First-principles data

WMoS3Se, 2D sheet, uniaxially strained in-plane by +1.6%, normal to a shortest lattice vector, remaining dimensions unchanged | LDA | directional harmonic mean hole mass ⟨1/m_h*⟩⁻¹ 2.599 mₑ
Co3Pd4Ni3 (Cm) | r²SCAN | DOS near E_F (about ±0.2 eV) 1.012 states/eV per atom | spin polarisation in the vicinity of the Fermi level -73.00 % | largest local magnetic moment (spin contribution) 2.174 Bohr magnetons
CdZn4S5 (I-4m2), +2% biaxial strain in the (110) plane | PBE | directional harmonic mean hole mass ⟨1/m_h*⟩⁻¹ 0.345 mₑ | strain energy 3.797 meV atom⁻¹ | average in-plane stress (tensile positive) 1.490 GPa
GeSiN2O (Cm) | LDA | directional harmonic mean hole mass ⟨1/m_h*⟩⁻¹ 1.764 mₑ
ScTaB2 (Pmn21), +1.5% biaxial strain in the (010) plane, other dimensions held | PBEsol | DOS near E_F (about ±0.2 eV) 0.528 states/eV per atom | strain energy 8.335 meV atom⁻¹ | average in-plane stress (tensile positive) 7.408 GPa
hcp cadmium (P6_3/mmc) | SCAN | DOS near E_F (about ±0.2 eV) 0.207 states/eV per atom | avg. Fermi velocity v_F 14.10 10⁵ m/s
PtNiSi2 (Pmn21), at 3 GPa | PBEsol | a 3.478 Å | b 5.313 Å | c-axis length 5.722 Å | density ρ 9.735 g cm⁻³ | mean NN distance 2.333 Å | shortest Si–neighbor distance in the first coordination shell 2.332 Å
ZrVS2Se2 (Pm), +1% [001] uniaxial strain | PBE+D3(BJ) | DOS near E_F (about ±0.2 eV) 0.477 states/eV per atom | spin polarisation in the vicinity of the Fermi level 76.42 % | largest local magnetic moment (spin contribution) 1.087 Bohr magnetons | strain energy 0.620 meV atom⁻¹ | uniaxial stress (tension positive) 1.087 GPa
WGeSi (I4mm) | PET-OMAD-S (machine-learned potential) | lowest optical-branch frequency at the BZ center (negative for an imaginary mode) 183.3 cm^-1
TaSi3C4 (P3m1) | rev-vdW-DF2 | calculated energy gap 0.00 eV
Sc2GeSiO7 (Cm) | PBEsol | calculated energy gap 4.47 eV
Ni3Cu3Sn2 (Pm), at 10 GPa | MACE-MPA-0 (machine-learned potential) | mean atomic volume 12.7 A^3/atom
Li4MnCo3O8 (P2/m) | PBE | largest local magnetic moment (spin contribution) 2.515 Bohr magnetons
Heusler Co2MnGa (Fm-3m) | r²SCAN | mean atomic volume 11.4 A^3/atom
Ta5V2C6Si (R3m), +3% (0001) biaxial strain | PBEsol | mean atomic volume 11.6 A^3/atom
hexagonal GST-147 (P-3m1) | LDA (remark: doubtful: it includes the strain energy of another functional's geometry) | formation energy per atom -0.10 eV/atom [measured: formation enthalpy = -135.32 kJ/mol, or -0.11687 eV/atom (layered tetradymite-like, 298 K, silver-saturated, extrapolated from 455-505 K, EMF of galvanic cells)]
PtNiSi (F-43m) | r²SCAN | lowest optical-branch frequency at the BZ center (negative for an imaginary mode) 185.5 cm^-1
InGaO3 (R-3) | r²SCAN | mean atomic volume 11.2 A^3/atom [measured: InGaO3 (P63/mmc): volume = 11.42 Å³/atom (diffraction)]
GaAlAsSb (P3m1), -2% biaxial strain in the (0001) plane | HSE06 | calculated direct gap E_g,dir 1.283 eV
Mn2SeSO8 (Amm2) | PBE | directional harmonic mean hole mass ⟨1/m_h*⟩⁻¹ 1.185 mₑ | largest local magnetic moment (spin contribution) 4.510 Bohr magnetons
Hf4S3SeTe4 (P3m1) | r²SCAN (remark: doubtful: it includes the strain energy of another functional's geometry) | formation energy per atom -1.35 eV/atom
ReMoO6 (P4/nmm), -3% biaxial strain in the (001) plane | PBE | average in-plane stress (tensile positive) -11.17 GPa
monoclinic Li2ZrO3 (C2/c), +3% biaxial strain in the (001) plane, other dimensions held | PBE | electron effective mass 0.82 mₑ
Co4GeSi3 (R3), P = 2.5 GPa | PBE | volume change -1.150 %